Computed values

When CaCrF6 (space group R-3) is calculated with r2SCAN+U, the V/N is 14.3 Å3/atom. As measured, CaCrF6 (R-3) has a volume of 14.54 Å³/atom (diffraction).
When ThIrAu (space group I4/mmm) is calculated with DFT-PBEsol, the electrical resistivity at 300 K is 8.2 μΩ cm.
We ran DD-r2SCANH with spin-orbit coupling on HgF2 (space group Fm-3m) and found that its calculated VBM–CBM gap is 4.07 eV.
When KCaBi (space group P4/nmm) is calculated with r2SCAN+rVV10, the lowest optical phonon frequency is 56 cm⁻¹, the highest optical phonon frequency for q → 0 including the nonanalytic term is 198 cm⁻¹ and the frequency of Ca vibrating in phase with its periodic images is 166 cm⁻¹.
We ran DFT-PBEsol on LaRuIrBe2 (space group I-4m2, No. 119) and found that its resistivity of a square wire of width 8 nm at room temperature is 84.9 μΩ cm.
We ran r2SCAN+D4 on Bi2Ga2Te5 (space group P-3m1, No. 164) and found that its magnetization M is 0.00 Bohr magnetons per atom.
We ran DFT-r2SCAN on NiBeSi (space group F-43m, No. 216) and found that its spectral bandwidth of optical hyperbolicity is 0.00 eV, its chroma √(a*² + b*²) is 19, its L* is 85, its CIELAB a* is 9, its color coordinate b* is 17 and its lowest plasma energy ħω_p over all polarisations is 8.75 eV.
We ran DFT-r2SCAN on Sr4Sb4I3 (space group I4/mmm) and found that its spectral bandwidth of optical hyperbolicity is 1.97 eV, its chroma √(a*² + b*²) is 30, its L* is 73, its CIELAB a* is 2, its color coordinate b* is 30 and its lowest plasma energy ħω_p over all polarisations is 0.04 eV.